rhombohedral BiAlO3 [R-3] / DFT (r2SCAN) / volume 14.8 Å³ per atom
tetragonal ordered Mg0.5Cd0.5SiP2 [I-4], -2.4% biaxial strain parallel to (001) / PET-MAD-S 1.6 (machine-learned potential) / volume 20.7 Å³ per atom
AlIn2Se2S2 [C2/m] / HSEsol / volume 21.3 Å³ per atom
cubic HfPdAgAl [F-43m], under 10 GPa / SevenNet-0 (machine-learned potential) / volume 16.3 Å³ per atom
cubic Pd2CuAs [Fm-3m] / hybrid DFT (HSE06) / volume 14.4 Å³ per atom
hexagonal TiTe2 [P6_3mc], +3% biaxial strain parallel to (0001) / r²SCAN+D3(BJ) / volume 28.5 Å³ per atom [experiment: unstrained TiTe2 (P-3m1): volume 26.76 Å³/atom (diffraction)]
tetragonal TiAlSb [P4/nmm] / r²SCAN+SOC / volume 19.5 Å³ per atom
tetragonal Cu2Bi2O2SSe [P4mm], uniaxial [001] strain of +2.4% / MACE-MPA-0+D3(BJ) (machine-learned potential) / volume 16.5 Å³ per atom
Hg2STe [P3m1] / DFT (r2SCAN) / volume 30.6 Å³ per atom
tetragonal RuPtNi2Ge2 [P4mm] / PET-OMat-S (machine-learned potential) / volume 13.6 Å³ per atom
In4NAs3 [P3m1] / AM05 / volume 24.9 Å³ per atom
Ag2CO3 [P21/m], +0.75% biaxial strain in the (010) plane / PET-OMat-S+D3(BJ) (machine-learned potential) / volume 12.7 Å³ per atom [experiment: unstrained Ag2CO3 (P21/m): volume 12.57 Å³/atom (diffraction)]
cubic RuAgGaAl [F-43m] / optB88-vdW / volume 15.0 Å³ per atom
TaNi2Ga [P4/mmm] / r²SCAN+rVV10 / volume 12.8 Å³ per atom [experiment: TaNi2Ga (Fm-3m): volume 13.05 Å³/atom (diffraction)]
orthorhombic Co2RhAl3 [Cmmm] / PET-OMat-S (machine-learned potential) / volume 12.3 Å³ per atom
cubic perovskite CsCdCl3 / BEEF-vdW / volume 31.2 Å³ per atom [experiment: volume 28.12 Å³/atom (diffraction)]
LaTaO4 [Cmc21] / vdW-DF / volume 14.4 Å³ per atom [experiment: volume 13.61 Å³/atom (diffraction)]
triclinic SbBr3 [P-1], under 1 GPa / rVV10 / volume 32.3 Å³ per atom [experiment: SbBr3 (P212121) at ambient pressure: volume 34.39 Å³/atom (diffraction)]
orthorhombic In2Ga2NSb3 [Pmm2] / DFT (PBEsol) / volume 25.8 Å³ per atom
rhombohedral BaCu3Si [R3m] / hybrid DFT (HSE06) / volume 19.9 Å³ per atom
monoclinic Pb2ZnO2BrCl [Cm] / vdW-DF3-opt2 / volume 20.8 Å³ per atom
rhombohedral YIn3GaN5 [R3m] / hybrid DFT (HSE06) / volume 15.2 Å³ per atom
orthorhombic Ti3TaNb2W3Al3 [Imm2] / hybrid DFT (HSE06) / volume 16.3 Å³ per atom
Mg3BeN2O [P4/mmm] / DFT (PBEsol) / volume 10.2 Å³ per atom
rhombohedral SnZrCl6 [R-3] / DFT (r2SCAN) / volume 28.0 Å³ per atom
B1 YAs / PET-OMat-S (machine-learned potential) / volume 24.8 Å³ per atom [experiment: volume 24.21 Å³/atom (diffraction)]
tetragonal ordered TlCd0.5Zn0.5F3 [P4/mmm], under 4 GPa / SCAN+rVV10 / volume 14.7 Å³ per atom
rhombohedral AcScF6 [R-3m], under 8 GPa / DFT (r2SCAN) / volume 12.8 Å³ per atom
monoclinic ZnN6 [P2_1/c], +2% biaxial strain parallel to (001) / PET-MAD-S 1.6+D3(BJ) (machine-learned potential) / volume 13.8 Å³ per atom
LiScNiSi [F-43m] / PET-OMat-S (machine-learned potential) / volume 13.2 Å³ per atom
orthorhombic CoBiS [Pmn2_1], +2.25% biaxial strain parallel to (010) / SevenNet-l3i5 (machine-learned potential) / volume 18.8 Å³ per atom
orthorhombic Sr2CuO3 [Immm], +1% biaxial strain parallel to (010) / hybrid DFT (HSE06) / volume 14.7 Å³ per atom [experiment: unstrained Sr2CuO3 (Immm): volume 14.54 Å³/atom (diffraction)]